With PBE, we obtain for C₅Ta₃W₂ (Immm) (+1% (001) biaxial strain, out-of-plane dimension fixed) an average nearest-neighbor distance of 2.221 Å, a shortest W–X distance (X in the first shell) of 2.212 Å and a longest W–X distance (X = first-shell neighbor) of 2.244 Å.

With HSE06, we obtain for a two-dimensional crystal of antimony telluride (Sb₂Te₃) (biaxial strain ε_∥ = +3%) a valence band maximum below the vacuum level of 5.40 eV.

Calculations on cubic perovskite KNiF3 (Pm-3m) (+0.75% biaxial strain in the (001) plane) with PBE (remark: not the ground state) yield a volume of 13.6 A^3/atom.

Calculations on dhcp Al (P63/mmc) (started as P63/mmc) with r²SCAN yield a second-order elastic constant C13 of 63.25 GPa, a second-order elastic constant C33 of 143.8 GPa, a second-order elastic constant C44 of 36.11 GPa, a Poisson's ratio from the Hill-averaged bulk and shear moduli of 0.309, a polycrystalline longitudinal sound velocity of 7.194 km s⁻¹ and a transverse acoustic velocity v_T in polycrystalline form of 3.779 km s⁻¹. In experiments on Al (Fm-3m), the Poisson's ratio is 0.34. In experiments on Al (phase not stated), the longitudinal speed of sound is 6.42 km/s (bulk (plate) velocity) and the transverse speed of sound is 3.04 km/s (298 K, orientation average).